How well do first-principles methods describe LiSi2N3 (Cmc21)?

Band gap
- calculated, r2SCAN meta-GGA: 5.75 eV
- calculated, G₀W₀@r2SCAN: 7.43 eV
- calculated, HSEsol: 6.42 eV
- calculated, PBE0: 7.26 eV
- calculated, revTPSS: 5.13 eV
- calculated, DFT (PBE): 5.06 eV
- calculated, DFT-LDA: 4.97 eV
- calculated, HSE06 hybrid DFT: 6.50 eV
- calculated, PBE0@PBE: 7.23 eV
- calculated, PBE+D3(BJ): 5.18 eV
- calculated, DFT (PBEsol): 5.00 eV
- calculated, LAK: 6.20 eV
- calculated, GW (G₀W₀@PBE): 6.74 eV
- calculated, GW (G₀W₀@r2SCAN): 7.43 eV
- measured: 6.4 eV (powder)